DFT results

crystal, space group, system, method, remark, result, measured
SiGe₅N₈, I4̄, (001) in-plane biaxial strain of -2%, HSE06@PBE, -, calculated bandgap 3.6 eV, -
Na2VMo2O8, P-1, -, PBE+U, -, formation energy from the elements -2.1 eV atom⁻¹, -
Mo₃TiGe₈, Pm, -, DFT-PBE, -, calculated bandgap 0.0 eV, -
Ti₂ZrS₆, P3̄m1, -, hybrid DFT (HSE06), -, calculated Eg^dir 1.204 eV, -
NiPdPtCo, Pm, -, DFT-PBEsol, -, net magnetization 0.8 Bohr magnetons per atom, -
SiZr₂TiO₈, C2/m, -, DFT-PBEsol, -, electron band mass 0.99 mₑ, -
Zn₂CdCuO₄, Pm, -, MACE-MPA-0 (machine-learned potential), -, Voigt–Reuss–Hill shear modulus 25.56 GPa; VRH-averaged elastic modulus E 71.23 GPa; Hill-averaged Poisson ratio 0.394; isotropic aggregate VP 5.011 km/s; isotropic aggregate VS 2.098 km/s; Debye characteristic temperature from elastic data 298.5 K, -
Nb3Ni2Al7, Fmmm, -, DFT-PBE, -, average DOS within approximately ±0.4 eV of the Fermi level 0.913 states/eV per atom, -
In2ScAlN4, Pm, +3% biaxial strain in the (100) plane, PET-OMAD-S (machine-learned potential), -, E_strained − E_unstrained 20.77 meV atom⁻¹; average in-plane stress (σxx + σyy)/2 (tensile > 0) 7.736 GPa, -
cubic STO, Pm3̄m, (001) in-plane biaxial strain of -3%, LAK, -, cell volume per atom 12 Å³/atom, unstrained SrTiO3 (Pm-3m): volume = 11.91 Å³/atom (diffraction)
PbZnSSe, P4/mmm, -, DFT (r2SCAN), -, average DOS within approximately ±0.2 eV of the Fermi level 0.185 states/eV per atom; mean Fermi velocity ⟨vF⟩ 7.213 10⁵ m/s, -
Pt₂Pd₂GeNi, Pmmm, -, DFT (LDA), -, net magnetization 0.1 Bohr magnetons per atom, -
sodium selenate, Fddd, "under uniaxial strain of +2.4% in the [001] direction, other dimensions fixed", DFT-PBE, -, E_strained − E_unstrained 1.919 meV atom⁻¹; tension-positive uniaxial stress 1.889 GPa, -
Al₃PAsSb, P3m1, -, WC, -, calculated bandgap 0.5 eV, -
cubic LaAlO3, Pm-3m, +1.5% uniaxial strain along [110], HSE06@PBE, -, calculated bandgap 4.9 eV, unstrained LaAlO3 (amorphous): band gap = 5.6 eV
rhombohedral Sb, R-3m, +2% biaxial strain in the (0001) plane, DFT-PBE, without LO-TO splitting, highest-frequency Γ mode without LO–TO splitting 137 1/cm, "unstrained Sb (R-3m): highest zone-centre phonon = 150.8 cm⁻¹ (single crystal, 290 K, femtosecond pump-probe reflectivity)"
CoFeMn, I4mm, uniaxial strain ε = -1% along [110], vdW-DF-cx, doubtful, average DOS within approximately ±0.2 eV of the Fermi level 1.397 states/eV per atom; mean Fermi velocity ⟨vF⟩ 2.754 10⁵ m/s; spin polarisation near the Fermi level -20.09 %; largest single-site spin moment (m_max) 1.364 μ_B; E_strained − E_unstrained 0.795 meV atom⁻¹; tension-positive uniaxial stress -2.464 GPa, -
elpasolite Cs2LiYCl6, Fm-3m, -, DFT-PBE, -, electron band mass 1.57 mₑ, -
Se, Pbam, -, DFT (LDA), doubtful: it includes the strain energy of another functional's geometry, E − E(P3121) 64.32 meV atom⁻¹, -
CoTiLu₂O₆, Fm3̄m, -, DFT-PBEsol, -, net magnetization 0.1 Bohr magnetons per atom, -
Nb₃Zr₂C₂N₃, I4mm, -, PET-MAD-S 1.6 (machine-learned potential), -, lowest optical phonon frequency at Γ (imaginary shown as negative) 89.66 1/cm, -
Ge, P43212, -, DFT-PBE, without LO-TO splitting, highest-frequency Γ mode without LO–TO splitting 269 1/cm, "Ge (diamond, Fd-3m): highest zone-centre phonon = 300.7 cm⁻¹ (single crystal, 298 K, Raman scattering)"
SnPb₃S₄, P4mm, -, HSE06@PBE, -, calculated Eg^dir 1.088 eV, -
K2NiF4-type ZrSr₂O₄, -, pressure: 12 GPa, HSE06@PBE, -, calculated bandgap 5.2 eV, -
Ga₄In₂P₅As, Cm, uniaxial strain ε = -1.2% along [100], PET-OMAD-S+D3(BJ) (machine-learned potential), -, cell volume per atom 21 Å³/atom, -
Ta3VO10, Pm, +1% biaxial strain in the (001) plane, DFT-PBE, doubtful, electron band mass 3.34 mₑ, -
Ni₅CoFeMn, Pmm2, -, DFT-PBE, -, calculated bandgap 0.0 eV, -
SnGe₂SeTe₂, P3m1, (0001) in-plane biaxial strain of +0.75%, DFT (LDA), -, calculated Eg^dir 0.334 eV, -
HfSSe, -, "isolated sheet, under an in-plane biaxial strain of +0.5%", DFT (LDA), -, E_strained − E_unstrained 0.259 meV atom⁻¹; mean normal membrane stress (tension positive) 0.475 N/m, -
BaSiSb₂, P3m1, -, DFT-PBEsol, -, formation energy from the elements 0.0 eV atom⁻¹, -
Ge5SiC2, R3m, "+2% biaxial strain in the (0001) plane, other dimensions held", PET-MAD-S 1.6 (machine-learned potential), -, E_strained − E_unstrained 8.962 meV atom⁻¹; average in-plane stress (σxx + σyy)/2 (tensile > 0) 4.170 GPa, -
δ-gallium(III) oxide, -, -, DFT-PBEsol, -, electron band mass 0.23 mₑ, "Ga2O3 (β, C2/m): electron mass = 0.28 m_e"